DFT results

Q: What does rVV10 give for Hf3S2Se2Te2 in P3m1 (under biaxial strain of -2.25% in the (0001) plane)?
A: The lowest Γ-point phonon frequency excluding acoustic modes (imaginary reported as negative) is 16.82 cm⁻¹.

Task: estimate the DFT-HSE06 result for Ba2BiNbO6 in C2/m.
Answer: computed bandgap 3.13 eV
In experiments on Ba2BiNbO6 (double perovskite, R-3), the band gap is 2.8 eV (film, 300 K, UV-vis-NIR absorption).

Q: What does PET-OMat-S (machine-learned potential) give for CaZn4Se4Te in Imm2?
A: The V/N is 27.0 Å^3/atom.

Task: estimate the r²SCAN+D3(BJ) result for Tl4BiSb3 in I4/mmm (remark: doubtful: it relaxed to a cell whose proportions differ from the given one's by over 8%).
Answer: V/N 30.0 Å^3/atom

Q: What does EV93 give for ZnCrO4 in P2/c?
A: The computed bandgap is 0.81 eV.

Q: What does DFT-r2SCAN give for CaMgPO4F in C2/c?
A: The computed bandgap is 6.59 eV.

Task: estimate the GW (G0W0 from r²SCAN) result for MgGaAlO4 in R3m.
Answer: computed bandgap 5.50 eV

Q: What does DFT-PBEsol give for Mg3HgS4 in P-43m (at 4 GPa)?
A: The V/N is 21.8 Å^3/atom.

Task: estimate the DFT-HSE06 result for In2Al3As2Sb3 in R3m.
Answer: V/N 29.0 Å^3/atom

Task: estimate the TM result for BeZn3Te4 in P-43m (under biaxial strain of +1.5% in the (001) plane).
Answer: energy relative to the unstrained structure 3.027 meV atom⁻¹ and average of the two in-plane principal stresses (tension taken as positive) 0.987 GPa

Task: estimate the DFT-HSE06 result for VTa4NbC6 in P-3m1.
Answer: density of electronic states g(E) within roughly 0.4 eV on either side of the Fermi level 0.280 states/eV per atom

Q: What does DFT-r2SCAN give for Cs2LiIrCl6 in P-3m1 (remark: doubtful)?
A: The direction-averaged hole mass m_h (harmonic mean) is 2.878 mₑ.